compound & space group & system & method & remark & result & expt. \\
\hline
YH2S2Cl & P21/m & - & BEEF-vdW & - & effective mass of electrons 0.94 m0 & - \\
MgAs2O6 & P-31m & - & HSE06 & - & calculated direct band gap 5.614 eV & - \\
Ba2SrO3 & Immm & - & PBEsol+D3(BJ) & - & lowest zone-centre optic mode frequency (negative when imaginary) 79.41 cm⁻¹ & - \\
ZnAl2SiN4 & I-42m & fixed ZnAl2GeN4 cell & PBEsol & - & lowest zone-centre optic mode frequency (negative when imaginary) 201.3 cm⁻¹; one-third of the trace of the high-frequency dielectric tensor 5.083; static refractive index n(0) averaged over directions 2.255; signed birefringence (nε − nω) -0.028 & - \\
Mg3HgO4 & Imm2 & - & HSE06 & - & calculated bandgap energy 2.17 eV & - \\
Hf3WO8 & Immm & - & r2SCAN & - & theoretical density 9.562 g/cc; nearest-neighbor distance averaged over all atoms 2.041 angstrom; lattice parameter a 6.346 angstrom & - \\
CsBaF3 & R3c & - & PBEsol & - & cell volume per atom 24.3 A^3/atom & - \\
TaSi & Pnma & -0.5% axial strain in the [001] direction & PBEsol & - & lowest zone-centre optic mode frequency (negative when imaginary) 101.3 cm⁻¹ & - \\
LiBaGaBi2 & I-4m2 & - & PBEsol & - & formation energy -0.57 eV per atom & - \\
ordered HgSe0.25Te0.75 & R-3m & - & r2SCAN & - & formation energy -0.06 eV per atom & - \\
HgZn5S5Se & P3m1 & - & r2SCAN & doubtful & c-axis κ_lat at 300 K 0.985 W/(m·K) & - \\
CdAlAsS & R3m & on the lattice of CdGaAsS & r2SCAN & - & nearest-neighbor distance averaged over all atoms 2.404 angstrom; mean distance d_avg of the 4 nearest atoms from the Al site 2.419 angstrom & - \\
MgCd5S6 & P3m1 & - & DD-r²SCANH & - & calculated bandgap energy 3.02 eV & - \\
Gd3MoO6 & R-3 & - & PBEsol & doubtful: the cells may be in different spin or electronic states, so their differences needn't come from the stated change & magnetic moment per atom 2.10 μ_B/atom & - \\
TiWNbC3 & P3m1 & - & r2SCAN & - & theoretical density 9.448 g/cc; nearest-neighbor distance averaged over all atoms 2.185 angstrom; lattice parameter a 3.102 angstrom; c lattice constant 7.608 angstrom; mean distance d_avg of the 6 nearest atoms from the Nb site 2.223 angstrom & - \\
alpha-germanium(II) selenide & Pnma & (001)-plane biaxial strain: -1.5%, cell clamped out of plane & r²SCAN+rVV10 & - & lowest zone-centre optic mode frequency (negative when imaginary) 37.47 cm⁻¹ & - \\
HgZn3SeTe3 & R3m & at 2 GPa & HSE06 & - & cell volume per atom 27.9 A^3/atom & - \\
ordered In0.5Ga0.5N & P-4m2 & -1% isotropic strain within the (100) plane & PET-OMat-S (machine-learned potential) & - & ΔE vs. the undeformed cell 2.573 meV/atom; average in-plane stress (σxx + σyy)/2 (tensile > 0) -3.019 GPa & - \\
ordered Ta0.6Nb0.4 & R-3m & - & LDA & - & cell volume per atom 17.2 A^3/atom & - \\
HfAg2In & P2/m & - & LDA & - & electronic density of states near the Fermi level (within about 0.2 eV) 0.456 states/eV per atom; ⟨vF⟩ 5.441 10⁵ m/s & - \\
Ba2PdAuP2 & P-6m2 & at 4 gigapascals & r2SCAN & without LO-TO splitting & highest optical phonon frequency at Γ 275 cm⁻¹ & - \\
Si4C3Ge & I-42m & - & r2SCAN & - & lattice parameter a 4.664 angstrom; c lattice constant 9.226 angstrom; theoretical density 3.657 g/cc; nearest-neighbor distance averaged over all atoms 1.967 angstrom; min. Ge–1NN distance 2.239 angstrom; distance from Ge to its farthest first-shell neighbor 2.239 angstrom & - \\
InAl2NAs2 & P3m1 & -3% isotropic strain within the (0001) plane & PBEsol & - & ΔE vs. the undeformed cell 20.29 meV/atom; average in-plane stress (σxx + σyy)/2 (tensile > 0) -5.343 GPa & - \\
Cs2KI3 & P-3m1 & - & HSE06 & - & calculated bandgap energy 4.80 eV & - \\
Ba2GaSn & Amm2 & - & SevenNet-l3i5 (machine-learned potential) & - & modulus of rigidity (Hill average) 8.47 GPa; Young's modulus (Voigt–Reuss–Hill average) 22.45 GPa; isotropic Poisson ratio (VRH) 0.325; longitudinal sound speed in the polycrystalline material 2.561 km/s; transverse acoustic velocity vT in polycrystalline form 1.304 km/s; ΘD (elastic) 128.7 K & - \\
TaWS3Te & P3m1 & - & HSE06+D3(BJ) & without LO-TO splitting & highest optical phonon frequency at Γ 415 cm⁻¹ & - \\
Ag2HgSiSe4 & Pmn21 & - & PBEsol & - & lowest zone-centre optic mode frequency (negative when imaginary) 15.91 cm⁻¹ & - \\
In3GaPAs3 & P3m1 & - & PBE0 & - & calculated direct band gap 1.106 eV & - \\
germanium(IV) selenide & P3121 & - & B1WC & - & calculated direct band gap 2.169 eV & GeSe2 (P21/c): band gap 2.74 eV (at an unstated temperature) \\
LiScSTe & P3m1 & - & PBEsol & doubtful & one-third of the trace of the high-frequency dielectric tensor 8.311; static refractive index n(0) averaged over directions 2.883 & - \\
BaNi2Ge2O7 & I4/mmm & - & SevenNet-0 (machine-learned potential) & not the ground state & cell volume per atom 11.3 A^3/atom & - \\
HfTiAg2 & P4mm & - & WC & - & formation energy -0.11 eV per atom & - \\